Calculated properties

According to MS2, HfSiO4 (space group F-43m) has a V/N of 23.3 Å³ per atom. In experiments on HfSiO4 (I41/amd), the volume is 10.73 Å³/atom (diffraction).
According to SevenNet-l3i5 (machine-learned potential), Pt3NiTi2Si2 (space group Pm) has a V/N of 15.3 Å³ per atom.
At the GGA-PBEsol level, tetragonal Al2 Ga1 Sb3 (space group I-4m2, No. 119) (under uniaxial strain of -0.5% in the [001] direction) shows a V/N of 29.0 Å³ per atom.
At the SevenNet-l3i5 (machine-learned potential) level, cubic Al1 Li1 Ni4 Se8 (space group F-43m, No. 216) shows a V/N of 19.5 Å³ per atom.
At the GGA-PBEsol level, orthorhombic ordered Mo0.5W0.5O3 (space group Amm2, No. 38) ((001) plane strained biaxially by -0.8%) shows a V/N of 13.9 Å³ per atom.
At the SevenNet-l3i5 (machine-learned potential) level, TiFePd3Ni3 (space group P-4m2) shows a V/N of 13.2 Å³ per atom.
At the r²SCAN level, tetragonal As1 Ba1 Ca2 P1 (space group P4mm, No. 99) shows a V/N of 36.5 Å³ per atom.
According to LDA, monoclinic S5 Ta1 V1 (space group Pm, No. 6) (at 10 GPa) has a V/N of 15.5 Å³ per atom.